With PBE, we obtain for Li2NiH4 [I4/mmm] (on the lattice of Li2PdH4) a bulk modulus of 17 GPa. Calculations on CrB-type CaSi [Cmcm] (at 6 GPa) with r²SCAN (remark: doubtful) yield a mean magnitude of the group velocity on the Fermi surface of 3.677 10⁵ m/s. Calculations on Mg2CdZnO4 [P4mm] (+1.6% uniaxial strain along [110], other dimensions held) with MACE-MPA-0 (machine-learned potential) yield a strain-induced change in total energy of 1.936 meV atom⁻¹ and a uniaxial stress (tension positive) of 3.367 GPa. With PBEsol, we obtain for Cr3Hf2ZrN6 [Amm2] (+3% shear strain between [010] and [100]) a density of states within about 0.4 eV of the Fermi energy of 0.342 states/eV per atom, a spin polarization near EF of 6.57 %, a largest local magnetic moment (spin contribution) of 2.544 Bohr magnetons, a strain-induced change in total energy of 3.857 meV atom⁻¹ and a shear stress τ of 4.083 GPa. With GW (G0W0 from PBE), we obtain for P-AuBr (-4.5% uniaxial strain parallel to [100]) a theoretical direct gap Eg,dir of 2.454 eV. Calculations on monoclinic ordered InP₀.₈₇₅As₀.₁₂₅ [Cm] (-1% (010) biaxial strain) with GFN1-xTB (tight binding) yield a cell volume per atom of 26 Å^3/atom. With PBE, we obtain for orthorhombic ordered Sn₀.₂₅Si₀.₇₅O₂ [Cmmm] (+2% (001) biaxial strain) a lattice constant a of 6.216 angstrom, a cell parameter along the b axis of 6.416 angstrom, a unit-cell edge length c of 5.644 angstrom, a calculated density of 4.883 g/cm^3, an average nearest-neighbor distance of 1.818 angstrom and a shortest bond length from O to its first coordination sphere of 1.772 angstrom. Calculations on RbAlO2 [Fd-3m] (-1.5% biaxial strain in the (110) plane) with PBE (remark: doubtful) yield a hole conductivity effective mass (directional harmonic mean) of 1.484 mₑ and a strain-induced change in total energy of 4.837 meV atom⁻¹. Calculations on trigonal ordered Ge₀.₈₇₅Sn₀.₁₂₅ [P3m1] (+1% (0001) biaxial strain) with PET-OMAD-S (machine-learned potential) yield a cell volume per atom of 25 Å^3/atom. With LDA, we obtain for Co2IrPd2Si5 [P4mm] a theoretical band gap of 0.0 eV. Calculations on trigonal Y₃GaN₄ [P3m1] (external pressure of 8 GPa) with HSE06@PBE yield a theoretical band gap of 1.7 eV. Calculations on cubic CaAl₂S₄ [Fd-3m] with PBEsol yield an electron band mass of 0.51 mₑ. Calculations on hexagonal Y₂AlAs₃ [P-6m2] with PBE yield a formation energy per atom of -0.9 eV per atom. Calculations on trigonal Sn₃S₂Se [P-3m1] with PBEsol yield a cell volume per atom of 25 Å^3/atom. Calculations on rhombohedral ordered In₁.₅Al₀.₅O₃ [R3] with HSE06 yield a theoretical band gap of 3.1 eV. Calculations on tetragonal ordered Mg₀.₅Cd₀.₅O [P4/mmm] with HSE06+SOC yield a theoretical direct gap Eg,dir of 3.683 eV. With PET-OMat-S (machine-learned potential), we obtain for cubic VCo₂Sn [Fm-3m] a formation energy per atom of -0.1 eV per atom. When AgCl (Fm-3m) is measured, the highest zone-centre phonon is 119 cm⁻¹ (25 K, far-infrared reflection). With PBE+rVV10L, we obtain for NaCl-type AgCl (remark: without LO-TO splitting) a maximum zone-center phonon frequency (no LO-TO splitting) of 109 cm^-1. Calculations on orthorhombic AgPAsI [Pmm2] with PBEsol yield a cell volume per atom of 23 Å^3/atom. With PBE, we obtain for CuPt-ordered In₀.₅Ga₀.₅Sb [R3m] a G_VRH of 22.49 GPa, a VRH Young's modulus of 56.76 GPa, an elastic stiffness coefficient c11 of 71.82 GPa, an elastic stiffness coefficient c12 of 24.89 GPa, an elastic stiffness coefficient c13 of 20.81 GPa and an elastic stiffness coefficient c33 of 80.92 GPa. Calculations on Tl2LiInCl6 [P-3m1] with MACE-MPA-0 (machine-learned potential) yield a formation energy per atom of -1.3 eV per atom. Calculations on monoclinic B₄N₃P [Cm] (+0.75% (001) biaxial strain) with PBEsol yield a d_max from P to its first coordination shell of 1.865 angstrom and a strain along the (001) plane normal of -0.362 %. Calculations on a two-dimensional structure of SiS₂ with HSEsol yield a CBM depth below vacuum of 3.5 eV. Calculations on VTiTaC3 [I4mm] (+0.8% biaxial strain in the (001) plane) with PBE yield a cell volume per atom of 10 Å^3/atom. Calculations on rhombohedral MgCd₂Zn₂S₅ [R3m] with PBE yield a cell volume per atom of 23 Å^3/atom. Calculations on trigonal Al₃P₂As [P3m1] (+0.75% uniaxial strain parallel to [1-100]) with PBE yield a theoretical direct gap Eg,dir of 1.706 eV. With rVV10, we obtain for CdI2-type MgI2 [P-3m1] (remark: without LO-TO splitting) a maximum zone-center phonon frequency (no LO-TO splitting) of 248 cm^-1. With LDA, we obtain for a two-dimensional structure of ordered In₀.₅Ga₀.₅S an average in-plane Young's modulus Y2D of 67.31 N/m. Calculations on orthorhombic ordered Zr₀.₄Ti₀.₆N [Immm] with PET-OMat-S (machine-learned potential) yield a formation energy per atom of -1.7 eV per atom. With PBEsol, we obtain for rhombohedral Y₂Ru₃Ni [R-3m] (+2% (11-20) biaxial strain) a lattice constant a of 5.233 angstrom, a unit-cell edge length c of 13.10 angstrom, a calculated density of 8.845 g/cm^3, an average nearest-neighbor distance of 2.722 angstrom, a shortest bond length from Ni to its first coordination sphere of 2.637 angstrom and a d_max from Ni to its first coordination shell of 2.663 angstrom. In the lab, Ba2BiTaO6 (R-3) shows a band gap of 3.2 eV (film, 40 nm, optical absorption). Calculations on rhombohedral Ba₂BiTaO₆ with PBEsol yield a theoretical direct gap Eg,dir of 2.479 eV. Calculations on monoclinic CoNiCu [Cm] (-2% uniaxial strain parallel to [010]) with PBEsol yield a cell volume per atom of 11 Å^3/atom.